First-principles data

crystal & symmetry & system & method & mean atomic volume [Å3/atom] & experimental value \\
\hline
In2Al2PAs3 & P3m1 & +1.2% biaxial strain in the (10-10) plane & PBEsol & 25.1 & - \\
HfBi₂PbO₆ & R3 & - & PET-OMat-S (machine-learned potential) & 16.2 & - \\
Zr6Si2P & P-62m & - & PET-MAD-S 1.6 (machine-learned potential) & 19.5 & - \\
PbGe₈Si₃ & P3m1 & P = 1 GPa & r²SCAN & 23.0 & - \\
ordered AlP₀.₅As₀.₅ & Pmc2₁ & P = 4 GPa & TM & 20.5 & - \\
arsenopyrite-type FeAsTe & - & ε_[010] = -2%, uniaxial & r²SCAN & 17.7 & - \\
RuKO₃ & P4/mmm & - & r²SCAN & 11.6 & - \\
Fe2Sb & P4/nmm & - & HSE06 & 16.8 & - \\
Ag₃Au & Fmmm & - & r²SCAN & 17.3 & - \\
CoMo₂Ta₃ & P4/mmm & - & HSE12 & 15.8 & - \\
Al₃InSc₂As₆ & Pm & - & r²SCAN & 19.8 & - \\
ZrGeSb & P4/nmm & -1% uniaxial strain along [001] & r2SCAN+SOC & 21.1 & - \\
L12 Rh₃Nb & - & -1% (111) biaxial strain & r²SCAN & 14.2 & unstrained Rh3Nb (Pm-3m): volume = 14.34 Å³/atom (diffraction) \\
InNbTaC & P6̄m2 & - & AM05 & 15.4 & - \\
RbCl₂F & P4/mmm & ε_[100] = -0.5%, uniaxial & PBEsol & 26.5 & - \\
In₄YP₅ & I4̄m2 & - & HISS & 26.4 & - \\